Calculated properties

| crystal | symmetry | case | theory | remark | result | lab value |
|---|---|---|---|---|---|---|
| GeMoSi | P4/mmm | - | GGA-PBEsol | - | volume 14.1 Å³/atom | - |
| C2HfSi | P3m1 | -1.5% biaxial strain parallel to (11-20) | r²SCAN | - | electron effective mass 0.54 m_e | - |
| ordered HgSe0.5Te0.5 | R3m | - | Stillinger-Weber (force field) | without LO-TO splitting | highest zone-center phonon 206 cm-1 | - |
| KLaO6Ti2 | P4/mmm | - | PET-MAD-S 1.6 (machine-learned potential) | - | energy relative to the Pmm2 order 15.45 meV/atom | - |
| Sb2Te3 | - | freestanding sheet | PET-OMat-S (machine-learned potential) | - | lowest optical phonon at the zone centre (negative if imaginary) 44.56 cm⁻¹ | - |
| Li2PbSn | Fm-3m | - | LAK | doubtful: it includes the strain energy of another functional's geometry | formation energy -0.23 eV/atom | - |
| ordered Mg0.75Zn0.25O | Cmmm | - | GGA-PBEsol | - | density 4.448 g/cm³; mean distance to the nearest neighbour 2.102 Å; lattice constant a 5.971 Å; lattice constant b 8.453 Å; lattice constant c 2.992 Å; shortest distance from Zn to another atom 2.133 Å | - |
| BN | F-43m | -0.8% biaxial strain in the (001) plane | HSEsol | - | calculated smallest direct gap 10.49 eV | BN (hexagonal (layered), P63/mmc): smallest direct gap 6.42 eV (film, 300 K, photocurrent excitation spectroscopy) |
| Ba | Im-3m | - | PBE+D4 | - | density of states within about 0.2 eV of the Fermi level 1.074 states/eV per atom; mean Fermi velocity 3.508 10⁵ m/s; elastic constant C11 8.15 GPa; elastic constant C12 8.07 GPa; elastic constant C44 10.08 GPa | C11 12.6 GPa (single crystal), C12 8 GPa (single crystal), C44 10 GPa (bcc) |
| Mg5O6Zn | P31m | P = 10 GPa | PET-OMAD-S (machine-learned potential) | - | volume 10.4 Å³/atom | - |
| IrRu | P-6m2 | -0.5% biaxial strain parallel to (10-10) | GGA-PBEsol | - | volume 13.6 Å³/atom | - |
| GaPO4 | I-4 | - | GGA-PBE | - | bulk modulus 26 GPa | - |
| brownmillerite In2O5Sr2 | - | under uniaxial strain of -3% in the [001] direction | HSE | - | calculated smallest direct gap 2.138 eV | - |
| CsCl-type AuLu | - | - | AM05 | - | volume 21.0 Å³/atom | volume 21.35 Å³/atom (diffraction) |
| wurtzite BeS | P63mc | P = 10 GPa | GGA-PBEsol | - | lowest optical phonon at the zone centre (negative if imaginary) 148.9 cm⁻¹; mean electronic relative permittivity 5.593 | - |
| BiGaMg10 | C2 | - | PBE+D3(BJ) | - | formation energy -0.05 eV/atom | - |
| AsIn6Sb5 | P-4m2 | - | PET-OMat-S (machine-learned potential) | without LO-TO splitting | highest zone-center phonon 186 cm-1 | - |
| Ag | - | - | GGA-PBE | - | mean Fermi velocity 14.23 10⁵ m/s; Drude plasma energy (mean over directions) 9.245 eV; resistivity times mean free path, ρλ (mean over directions) 8.316 10⁻¹⁶ Ω m² | plasma energy 9.01 eV (Drude fit by eye to infrared optical constants) |
| tetragonal CaTiO3 | I4/mcm | - | GGA-PBE | - | energy relative to the Cmcm structure 6.70 meV/atom | - |
| CN2NbTi2 | Amm2 | +1% biaxial strain parallel to (100) | PET-OMAD-S (machine-learned potential) | - | volume 10.1 Å³/atom | - |
| cubic Laves phase Au2Na | - | under uniaxial strain of +0.75% in the [110] direction | PET-OMAD-S (machine-learned potential) | - | energy relative to the unstrained cell 0.252 meV/atom; uniaxial stress, positive in tension 0.560 GPa | - |
| GeO2Pb | Cmc21 | - | GW (G0W0@PBE) | - | calculated band gap 1.86 eV | - |
| Hf2MoN3 | P-3m1 | ε_biax = +2.4% in the (0001) plane, all other strains zero | r²SCAN | - | calculated band gap 0.00 eV | - |
| CdH2O4Si | Pm | - | PBE+U | - | hole mass (harmonic mean over directions) 1.281 m_e | - |